First-principles data

## pyrite-type PbO$_{2}$, uniaxial [111] strain of +1%
HSE06 results
calculated band gap: 0.00 eV
expt.: unstrained PbO2 (β, P42/mnm): optical gap = 1.7 eV

## La3Au2 (space group P4/mbm)
WC results
remark: doubtful: it includes the strain energy of another functional's geometry
formation energy: -0.60 eV per atom

## B2 RhIn
AM05 results
volume: 16.1 Å³ per atom
expt.: volume = 16.32 Å³/atom (diffraction)

## InZnI$_{3}$ (space group C2/m, No. 12)
r2SCAN results
remark: doubtful: it includes the strain energy of another functional's geometry
formation energy: -0.75 eV per atom

## In$_{2}$Al$_{3}$AsSb$_{4}$ (space group Cm, No. 8)
PET-OMat-S+D3(BJ) (machine-learned potential) results
volume: 29.9 Å³ per atom

## Ti$_{5}$Mo$_{4}$Fe (space group P4/mmm, No. 123)
r2SCAN results
density of states within about 0.2 eV of the Fermi level: 1.304 states/eV per atom

## RbKPb$_{2}$As$_{2}$ (space group P3m1, No. 156)
PET-MAD-S 1.6 (machine-learned potential) results
shear modulus (Hill average): 14.75 GPa
Young's modulus (Hill average): 36.75 GPa
elastic constant C11: 43.01 GPa
elastic constant C12: 15.77 GPa
elastic constant C13: 15.39 GPa
elastic constant C33: 38.20 GPa

## α-tetrathiafulvalene (C$_{6}$H$_{4}$S$_{4}$), biaxially strained by +1.5% in the (001) plane
rVV10 results
hole mass (harmonic mean over directions): 2.312 m_e

## NaZn$_{2}$AlSe$_{4}$ (space group P1, No. 1)
r2SCAN results
remark: doubtful: it includes the strain energy of another functional's geometry
energy relative to the I-42m order: 25.59 meV/atom

## β-HgS (space group F-43m)
r2SCAN+D3(BJ) results
shear modulus (Hill average): 13.88 GPa
Young's modulus (Hill average): 38.71 GPa
energy relative to the P3221 structure: 33.70 meV/atom
Poisson's ratio (Hill average): 0.394
longitudinal speed of sound in a polycrystal: 3.256 km/s
transverse speed of sound in a polycrystal: 1.361 km/s
expt.: HgS (cinnabar, P3121): longitudinal speed of sound = 2.4 km/s, transverse speed of sound = 1.27 km/s

## Gd$_{2}$Pt$_{5}$Si$_{2}$ (space group P4/mmm, No. 123)
PBEsol+SOC results
density of states within about 0.2 eV of the Fermi level: 0.461 states/eV per atom
largest spin moment on one atom: 6.753 μB
largest orbital moment on one atom, in size: 0.065 μB

## SrCd$_{2}$H$_{6}$ (space group C2/m, No. 12)
HSE06 results
remark: doubtful: the result may have an error that comes from the set-up or the analysis
mean distance from the H site to its first shell of neighbours: 2.413 Å

## CdBe$_{3}$S$_{3}$Se (space group Amm2, No. 38)
PBEsol results
mean electron effective mass: 0.38 electron masses

## Fe4Co3Ni (space group I4/mmm), on the lattice of Fe4Ir3Ni
r2SCAN results
net magnetic moment: 2.19 μB per atom

## MnFe$_{3}$In$_{4}$ (space group P4/mmm, No. 123)
SOGGA11 results
net magnetic moment: 1.30 μB per atom

## InCo$_{5}$S$_{8}$ (space group C2/m, No. 12)
MACE-MPA-0 (machine-learned potential) results
shear modulus (Hill average): 35.56 GPa
Young's modulus (Hill average): 92.75 GPa
Poisson's ratio (Hill average): 0.304
longitudinal speed of sound in a polycrystal: 5.010 km/s
transverse speed of sound in a polycrystal: 2.658 km/s
elastic Debye temperature: 353.2 K

## WMoSeTe$_{3}$ (space group P3m1, No. 156)
rev-vdW-DF2 results
remark: doubtful
calculated band gap: 0.46 eV

## SrCuSeF (space group P4/nmm, No. 129), biaxially strained by -1.5% in the (001) plane
RS-DDH results
onset of strong absorption (10 per μm): 3.626 eV
reflectance at 589 nm: 16.82 %
refractive index at 589 nm: 2.391
extinction coefficient at 589 nm: 0.000
refractive index at 193 nm: 2.187
extinction coefficient at 193 nm: 1.214

## C$_{7}$H$_{6}$N$_{4}$Se (space group P$\bar{1}$, No. 2)
HSE06+D3 results
volume: 11.4 Å³ per atom

## Cr$_{4}$VSe$_{8}$ (space group P$\bar{3}$m1, No. 164)
HSE06 results
net magnetic moment: 1.02 μB per atom

## alpha-SnSe (space group Pnma), +1.5% uniaxial strain along [001]
r2SCAN+rVV10 results
longest distance from Se to its first shell of neighbours: 2.768 Å
mean transverse strain: -0.462 %

## LaPd$_{3}$B (space group Pm$\bar{3}$m, No. 221)
PBEsol+SOC results
calculated band gap: 0.00 eV

## Co$_{6}$BGa$_{2}$ (space group P$\bar{6}$2m, No. 189)
PBEsol results
formation energy: -0.15 eV per atom

## Pt$_{2}$AgCuAl$_{6}$ (space group P3m1, No. 156)
MACE-MPA-0 (machine-learned potential) results
remark: without LO-TO splitting
highest zone-center phonon frequency: 349 cm⁻¹